{"formula": "GeSi3", "sg": "Fmm2", "case": "-1% uniaxial strain along [001]", "xc": "GFN1-xTB (tight binding)", "volume [Å³ per atom]": 24}
{"formula": "HfSc2MgO6", "sg": "P-3m1", "xc": "DFT-r2SCAN", "volume [Å³ per atom]": 12}
{"formula": "SnGeO2", "sg": "P4/nmm", "xc": "rev-vdW-DF2", "volume [Å³ per atom]": 16}
{"formula": "V2Ti4HfN7", "sg": "R3m", "case": "-2.25% biaxial strain in the (0001) plane", "xc": "PET-OMat-S (machine-learned potential)", "volume [Å³ per atom]": 9}
{"formula": "HfZrTiN3", "sg": "Imm2", "case": "+1.5% uniaxial strain along [100]", "xc": "SevenNet-l3i5 (machine-learned potential)", "volume [Å³ per atom]": 11}
{"formula": "wurtzite GaSb", "xc": "AM05", "volume [Å³ per atom]": 29}
{"formula": "InTe", "sg": "R3m", "case": "+1.2% biaxial strain in the (0001) plane", "xc": "PET-OMAD-S+D3(BJ) (machine-learned potential)", "volume [Å³ per atom]": 33, "observed": "unstrained InTe (Fm-3m): volume = 29.22 Å³/atom (diffraction)"}
{"formula": "LuBiTi2O6", "sg": "P4/mmm", "xc": "MACE-MPA-0 (machine-learned potential)", "volume [Å³ per atom]": 12}
{"formula": "SnS", "sg": "Pnma", "case": "-1.5% biaxial strain in the (100) plane", "xc": "DFT-PBEsol", "volume [Å³ per atom]": 23, "observed": "unstrained SnS (Pnma): volume = 24.31 Å³/atom (diffraction)"}
{"formula": "MoNb2Si6", "sg": "C222", "xc": "MACE-MPA-0 (machine-learned potential)", "volume [Å³ per atom]": 14}
{"formula": "rutile SnO2", "xc": "rigid-ion Morse (force field)", "volume [Å³ per atom]": 12, "observed": "volume = 11.92 Å³/atom (diffraction)"}
{"formula": "Ru2LaGe2", "sg": "I4/mmm", "case": "-2% biaxial strain in the (110) plane", "xc": "DFT-PBEsol", "volume [Å³ per atom]": 18}